{"formula": "rhombohedral Mg₂NiZnSn₂", "sg": "R3m, no. 160", "xc": "PET-OMat-S (machine-learned potential)", "elastic stiffness coefficient c44 [GPa]": 27.44}
{"formula": "alpha-cristobalite SiO2", "sg": "P41212", "case": "(001) surface, 8.9 Å film", "xc": "GGA-PBE", "ionization energy [eV]": 8.11, "experiment": "SiO2 (amorphous): ionisation energy = 9.4 eV"}
{"formula": "MgMnS3", "sg": "R-3", "xc": "GGA-PBEsol", "a-axis lattice constant [Å]": 6.058, "unit cell dimension c [Å]": 16.57}
{"formula": "rhombohedral NiAl", "sg": "R3̄m, no. 166", "case": "(112̄0) face, d_slab = 5.5 Å", "xc": "GGA-PBE", "remark": "doubtful", "DOS within ~0.2 eV of EF [states/eV per atom]": 0.573}
{"formula": "Ba₂IrO₄", "case": "thin (001)-oriented layer, ca. 13 Å thick, in the ordered crystal's own setting, outermost Ba sites occupied by Pb", "xc": "r2SCAN meta-GGA", "theoretical band gap Eg [eV]": 0.00}
{"formula": "trigonal MnCoS₂", "sg": "P3̄m1, no. 164", "case": "(101̄0) face, d_slab = 8.5 Å", "xc": "GGA-PBEsol", "DOS within ~0.2 eV of EF [states/eV per atom]": 0.647, "spin polarisation near the Fermi level [%]": 20.94, "maximum local spin moment [μ_B]": 2.596}
{"formula": "rhombohedral CsKPt₄Se₆", "sg": "R3m, no. 160", "xc": "HSE06 hybrid DFT", "theoretical band gap Eg [eV]": 1.72}
{"formula": "TaW", "case": "thin (010)-oriented layer, ~9 Å thick ({110} of the parent cubic lattice), outermost Ta replaced by Nb", "xc": "GGA-PBE", "average nearest-neighbor distance ⟨dNN⟩ [Å]": 2.740, "thickness between the outermost atoms [Å]": 6.995, "minimum distance d_min from a substitution site to any atom in the rest of the slab [Å]": 2.795}
{"formula": "hexagonal Hf₂S", "sg": "P6₃/mmc, no. 194", "xc": "vdW-DF-cx", "remark": "doubtful: it includes the strain energy of another functional's geometry", "formation energy per atom [eV per atom]": -1.19}
{"formula": "chalcopyrite-type ZnGeP₂", "xc": "GGA-PBE", "a-axis lattice constant [Å]": 5.500, "unit cell dimension c [Å]": 10.84, "calculated density [g/cm3]": 4.049, "average nearest-neighbor distance ⟨dNN⟩ [Å]": 2.365, "minimum atomic pair distance r_min [Å]": 2.360, "experiment": "a = 5.46, c = 10.71 Å (chalcopyrite, 298 K), density = 4.17 g/cm³ (chalcopyrite)"}
{"formula": "orthorhombic Nb₂AsP", "sg": "Imm2, no. 44", "case": "(0 1 0) face, d_slab = 15.3 Å", "xc": "PET-OMAD-S (machine-learned potential)", "surface energy [J/m^2]": 2.55}
{"formula": "Fe", "sg": "Fm-3m", "case": "(111) surface, 3.9 Å film", "xc": "GGA-PBE", "remark": "doubtful", "DOS within ~0.2 eV of EF [states/eV per atom]": 2.089}
{"formula": "L10 CoPt", "case": "(1 1 0) face, d_slab = 9.4 Å", "xc": "GGA-PBEsol", "vacuum work function [eV]": 5.18}
{"formula": "MoSi4C5", "sg": "P3m1", "xc": "PET-MAD-S 1.6 (machine-learned potential)", "formation energy per atom [eV per atom]": -0.10}
{"formula": "rutile-type ZrO2", "sg": "P42/mnm", "case": "(100) surface, 4.9 Å film", "xc": "r2SCAN meta-GGA", "electron affinity [eV]": 3.19, "experiment": "ZrO2 (phase not stated): electron affinity = 2.07 eV"}
{"formula": "β-Ge3N4", "sg": "P63/m", "case": "(0001) surface, 4.7 Å film", "xc": "GGA-PBE", "theoretical band gap Eg [eV]": 0.34}
{"formula": "monoclinic SnPtS₄", "sg": "P2/m, no. 10", "case": "freestanding sheet, 2-layer", "xc": "PBE0@PBE", "ionization energy [eV]": 7.04}
{"formula": "monoclinic Ge₂SSe", "sg": "P2₁/m, no. 11", "case": "freestanding sheet, 3-layer", "xc": "HSE06@PBE", "electron affinity [eV]": 3.35}
{"formula": "Mg2GeSiN4", "sg": "Pc", "xc": "GGA-PBEsol", "a-axis lattice constant [Å]": 5.087, "b-axis lattice constant [Å]": 5.388, "unit cell dimension c [Å]": 8.278}
{"formula": "SnGeO4", "sg": "Cmmm", "case": "Cr substituting for Ge, 1 in 4", "xc": "HSEsol", "remark": "doubtful", "theoretical max. energy gap near EF [eV]": 1.875}
{"formula": "orthorhombic RbC₂N₃", "sg": "Pbcm, no. 57", "case": "(1 0 0) face, d_slab = 8.6 Å", "xc": "GGA-PBEsol", "average nearest-neighbor distance ⟨dNN⟩ [Å]": 1.486, "extent of the slab's atomic coordinates along the surface normal [Å]": 7.053, "minimum atomic pair distance r_min [Å]": 1.177}
{"formula": "orthorhombic Al₅PAs₄", "sg": "Imm2, no. 44", "xc": "PET-MAD-S 1.6 (machine-learned potential)", "atomic volume [Å^3/atom]": 22.4}
{"formula": "orthorhombic RbKAl₂F₈", "sg": "Cmmm, no. 65", "case": "neutral fluorine-site vacancy (VF) (site 1 of 3), 24-atom host supercell", "xc": "r²SCAN+rVV10", "theoretical max. energy gap near EF [eV]": 5.339, "theoretical E_LUMO − E_HOMO [eV]": 1.341}
{"formula": "orthorhombic PtSi", "sg": "Pnma", "xc": "r2SCAN meta-GGA", "a-axis lattice constant [Å]": 5.618, "b-axis lattice constant [Å]": 3.612, "unit cell dimension c [Å]": 5.943, "calculated density [g/cm3]": 12.29, "average nearest-neighbor distance ⟨dNN⟩ [Å]": 2.416, "minimum atomic pair distance r_min [Å]": 2.416, "experiment": "a = 5.61, b = 3.6, c = 5.95 Å (powder, X-ray diffraction, on the paper's own axes), density = 12.4 g/cm³ (MnP type)"}
{"formula": "CdGeCl6", "sg": "R3", "case": "sheet, 2 layers", "xc": "HSE06@PBE", "theoretical band gap Eg [eV]": 3.78}
{"formula": "Cd4Se2STe", "sg": "Pm", "xc": "PET-OMat-S (machine-learned potential)", "polycrystalline transverse sound velocity [km s⁻¹]": 1.715, "Debye characteristic temperature from elastic data [K]": 183.8}
{"formula": "trigonal MoSeTe", "sg": "P3m1, no. 156", "case": "freestanding sheet, 4-layer", "xc": "optB88-vdW", "remark": "doubtful: the smearing may have much effect on the result", "ionization energy [eV]": 4.27}
{"formula": "tetragonal Ta₂SiC", "sg": "P4/mmm, no. 123", "xc": "MACE-MPA-0 (machine-learned potential)", "Debye characteristic temperature from elastic data [K]": 411.0}
{"formula": "Ge3SSeTe", "sg": "P3m1", "case": "(11-20) surface, 9.9 Å film", "xc": "WC", "ionization energy [eV]": 4.65}
{"formula": "ferroelectric LiTaO₃", "sg": "R3c, no. 161", "case": "zirconium-for-tantalum substitution (ZrTa), 1 of 8 replaced", "xc": "GGA-PBEsol", "theoretical max. energy gap near EF [eV]": 3.639, "theoretical E_LUMO − E_HOMO [eV]": 0.000, "experiment": "undoped LiTaO3 (R3c): band gap = 4.53 eV (powder, diffuse reflectance)"}
{"formula": "Hf3Fe3PbGe2", "sg": "P-62m", "xc": "GGA-PBEsol", "remark": "doubtful: the cell and its end members may not have kept one structure", "formation energy referenced to the P6̄2m phases of HfFeGe and HfFePb [meV/atom]": 21.35}
{"formula": "A15 Nb₃Ge", "sg": "Pm3̄n, no. 223", "xc": "PW91", "remark": "doubtful", "DOS within ~0.4 eV of EF [states/eV per atom]": 1.068}